{"compound": "BAl3N4", "space_group": "No. 156", "method": "PBE", "volume [Å³/atom]": 9.5}
{"compound": "In3GaO6", "space_group": "No. 146", "system": "(0001) plane strained biaxially by +1.2%", "method": "PBE", "volume [Å³/atom]": 12.5}
{"compound": "AlTaSe4", "space_group": "No. 187", "method": "PBE+D3(BJ)", "volume [Å³/atom]": 20.9}
{"compound": "LaCuCoGe2", "space_group": "I-4m2", "method": "PET-OMat-S (machine-learned potential)", "volume [Å³/atom]": 17.9}
{"compound": "GaAlAsBi", "space_group": "No. 25", "system": "uniaxial strain ε = +1% along [001]", "method": "PBE", "volume [Å³/atom]": 28.3}
{"compound": "Ge3Si", "space_group": "No. 12", "system": "(100) plane strained biaxially by -1.6%", "method": "PBEsol", "volume [Å³/atom]": 21.6}
{"compound": "ScInO3", "space_group": "No. 194", "system": "(10-10) plane strained biaxially by -1.5%", "method": "PBEsol", "volume [Å³/atom]": 12.6}
{"compound": "Ge4SSe3", "space_group": "P4/mmm", "method": "revTPSS", "volume [Å³/atom]": 21.4}
{"compound": "CsCl-type AgSc", "lab value": "volume = 19.86 Å³/atom (diffraction)", "method": "PBEsol", "volume [Å³/atom]": 19.4}
{"compound": "V4Ni4SnSi3", "space_group": "No. 215", "system": "uniaxial strain ε = -0.8% along [111]", "method": "PBE", "volume [Å³/atom]": 14.5}
{"compound": "Na2Ni2CS", "space_group": "P4mm", "method": "PBEsol", "volume [Å³/atom]": 17.1}
{"compound": "Fe2Co3Mn3", "space_group": "No. 166", "method": "SevenNet-0 (machine-learned potential)", "volume [Å³/atom]": 11.1}
{"compound": "InSb", "system": "(111) plane strained biaxially by -2%", "lab value": "unstrained InSb (F-43m): volume = 33.98 Å³/atom (diffraction)", "method": "PBEsol", "volume [Å³/atom]": 33.6}
{"compound": "B2 NiAl", "space_group": "Pm-3m", "system": "at 10 GPa", "lab value": "NiAl (Pm-3m) at ambient pressure: volume = 11.96 Å³/atom (diffraction)", "method": "r²SCAN", "volume [Å³/atom]": 11.1}
{"compound": "cinnabar-type HgSe", "space_group": "P3121", "lab value": "HgSe (F-43m): volume = 28.07 Å³/atom (diffraction)", "method": "BLYP", "volume [Å³/atom]": 29.8}
{"compound": "AuGaSeTe", "space_group": "No. 156", "system": "under 2 GPa pressure", "method": "PBE", "volume [Å³/atom]": 27.9}
{"compound": "Sc4Fe7Ge6", "space_group": "No. 229", "method": "PBE", "volume [Å³/atom]": 14.7}
{"compound": "SnGe2Si5", "space_group": "No. 156", "system": "(0001) plane strained biaxially by +0.8%", "method": "rev-vdW-DF2", "volume [Å³/atom]": 23.1}
{"compound": "Al4SbAs3", "space_group": "No. 215", "system": "(001) plane strained biaxially by -0.75%", "method": "GFN1-xTB (tight binding)", "volume [Å³/atom]": 22.5}
{"compound": "TiTaC2", "space_group": "R-3m", "system": "-1.5% biaxial strain in the (0001) plane", "method": "PBEsol", "volume [Å³/atom]": 10.2}
{"compound": "Sr2BiNbO6", "space_group": "Pmm2", "method": "PBEsol", "volume [Å³/atom]": 16.6}
{"compound": "PtNi3Si4", "space_group": "No. 26", "method": "PET-MAD-S 1.6 (machine-learned potential)", "volume [Å³/atom]": 12.8}
{"compound": "Pb3HgTaP4", "space_group": "No. 215", "system": "under 8 GPa pressure", "method": "rev-vdW-DF2", "volume [Å³/atom]": 25.7}
{"compound": "rock-salt SnSe", "space_group": "Fm-3m", "lab value": "volume = 27.27 Å³/atom (diffraction)", "method": "PBE", "volume [Å³/atom]": 27.7}
{"compound": "Mg3ZnO4", "space_group": "No. 221", "system": "(001) plane strained biaxially by +1.6%", "method": "PET-MAD-S 1.6 (machine-learned potential)", "volume [Å³/atom]": 9.6}
{"compound": "InSbPAs", "space_group": "No. 25", "system": "(010) plane strained biaxially by +1.5%", "method": "PET-OMAD-S (machine-learned potential)", "volume [Å³/atom]": 22.7}
{"compound": "AuCuNiSn", "space_group": "No. 216", "method": "PBEsol", "volume [Å³/atom]": 15.1}
{"compound": "PbSi3C2Ge2", "space_group": "No. 156", "system": "under 12 GPa pressure", "method": "GFN1-xTB (tight binding)", "volume [Å³/atom]": 15.6}
{"compound": "Li6SbBi", "space_group": "R-3m", "method": "PBE", "volume [Å³/atom]": 18.4}
{"compound": "Li2SrGa2", "space_group": "No. 139", "method": "SCAN", "volume [Å³/atom]": 22.0}
{"compound": "Ni2CdZnO4", "space_group": "No. 8", "method": "MACE-MPA-0 (machine-learned potential)", "remark": "not the ground state; doubtful: it relaxed to a cell whose proportions differ from the given one's by over 8%", "volume [Å³/atom]": 12.8}
{"compound": "Ba3N", "space_group": "No. 193", "system": "uniaxial strain ε = -1% along [0001]", "method": "PET-OMat-S (machine-learned potential)", "volume [Å³/atom]": 45.3}